Computed values

crystal	symmetry	system	functional	remark	result	experiment
hexagonal La6NiTe2	P-62m	-	r2SCAN+rVV10	-	zz component of the Ni electric-field-gradient tensor in its principal axis system 6.39 ×10²¹ V/m²; Ni-site field-gradient asymmetry parameter 0.08; size of the Ni NMR quadrupolar coupling C_Q 25.0 MHz; position of the highest-frequency peak in the nickel NQR spectrum 12.5 MHz; zz component of the Te electric-field-gradient tensor in its principal axis system -7.55 ×10²¹ V/m²; Te-site field-gradient asymmetry parameter 0.01	-
rhombohedral Li2TaNbO6	R3	Ta antisite on the Nb site, at the chemical potential limit most favorable to the defect	r2SCAN with HSE06 band edges	further charges may be stable	formation energy E_f of the defect with charge +4 for a Fermi level at the top of the valence band -3.48 eV; formation energy E_f of the defect with charge +3 for a Fermi level at the top of the valence band -2.53 eV; formation energy E_f of the defect with charge +2 for a Fermi level at the top of the valence band -1.58 eV; formation energy E_f of the defect with charge 0 for a Fermi level at the top of the valence band -0.04 eV	-
Nb2Fe3Si	P63/mmc	-	r2SCAN+SOC	-	Nb orbital moment for magnetization along the c axis 0.006 Bohr magnetons; Fe orbital moment for magnetization along the c axis 0.048 Bohr magnetons; Fe orbital magnetic moment (spin quantization axis along a) 0.052 Bohr magnetons	-
brownmillerite Sr2Mn2O5	Ima2	-	r2SCAN+U shifted to the HSE06 gap	-	direct absorption edge (α = 10 μm⁻¹) 2.89 eV	-
orthorhombic MoCoIr2	Cmcm	Mössbauer hyperfine parameters of 193Ir	DFT-r2SCAN	-	Ir Mössbauer ΔE_Q 0.76 mm/s; zz component of the Ir electric-field-gradient tensor in its principal axis system 4.91 ×10²¹ V/m²; Ir-site field-gradient asymmetry parameter 0.22	-
tetragonal PbO	-	C replacing O	r2SCAN+rVV10 with HSE06 band edges	further charges may be stable	(4+/3+) charge transition level above the VBM 0.05 eV	-
hexagonal La6RuIn2	P-62m	Mössbauer hyperfine parameters of 99Ru	DFT-r2SCAN	-	Ru Mössbauer quadrupole coupling constant e²qQ 0.58 mm/s; zz component of the Ru electric-field-gradient tensor in its principal axis system 7.46 ×10²¹ V/m²; Ru-site field-gradient asymmetry parameter 0.24	-
tetragonal BaAu2	I4_1/amd	-	DFT-r2SCAN	-	size of the Au NMR quadrupolar coupling C_Q 432 MHz; position of the highest-frequency peak in the gold NQR spectrum 222 MHz	-
monoclinic Y4RhGa	C2/c	-	DFT-r2SCAN	-	zz component of the Rh electric-field-gradient tensor in its principal axis system 13.2 ×10²¹ V/m²; Rh-site field-gradient asymmetry parameter 0.35; zz component of the Ga electric-field-gradient tensor in its principal axis system 7.15 ×10²¹ V/m²; Ga-site field-gradient asymmetry parameter 0.13; size of the Ga NMR quadrupolar coupling C_Q 29.6 MHz; position of the highest-frequency peak in the gallium NQR spectrum 14.8 MHz	-
hexagonal CeIrAlH2	P6_3/mmc	-	DFT-r2SCAN	-	zz component of the Ir electric-field-gradient tensor in its principal axis system -5.79 ×10²¹ V/m²; Ir-site field-gradient asymmetry parameter 0.20; size of the Ir NMR quadrupolar coupling C_Q 114 MHz; position of the highest-frequency peak in the iridium NQR spectrum 57.5 MHz	-
hcp Tb	P63/mmc	-	r2SCAN+D4	-	cell volume per atom 32.4 A^3/atom	volume 32.13 Å³/atom (diffraction)
SrSn3Se4	Pm	-	r2SCAN+SOC	The undoped crystal's own electrons and holes change the coefficient by 10 μV/K or more up to 10¹⁸ per cm³ at 900 K, and the second set's often at heavier doping and lower temperature too. Those values hang on the gap, and on giving electrons and holes the same relaxation time. r2SCAN usually makes a gap too narrow. HSE06 gives these bands a gap of 0.83 eV	intrinsic σ/τ at 300 K 1.9e-06 ×10¹⁸ per Ω m s	-
monoclinic La8Au2Si	C2/m	Mössbauer hyperfine parameters of 197Au	DFT-r2SCAN	-	Au Mössbauer ΔE_Q 1.71 mm/s; zz component of the Au electric-field-gradient tensor in its principal axis system 15.0 ×10²¹ V/m²; Au-site field-gradient asymmetry parameter 0.66	-
monoclinic Hf2Co3Zn2	C2/m	-	DFT-r2SCAN	-	spin-wave stiffness coefficient 475 meV Å²; exchange stiffness constant A_ex 5.9 pJ/m	-
fergusonite YNbO4	C2/c	W replacing Nb, at the chemical potential limit most favorable to the defect	r2SCAN with HSE06 band edges	-	formation energy E_f of the defect with charge +1 for a Fermi level at the top of the valence band -3.65 eV; formation energy E_f of the defect with charge 0 for a Fermi level at the top of the valence band 0.44 eV; formation energy E_f of the defect with charge -1 for a Fermi level at the top of the valence band 5.20 eV	-
Rh2Pt8Sn	C2/m	-	DFT-r2SCAN	-	Rh-site field-gradient asymmetry parameter 0.16	-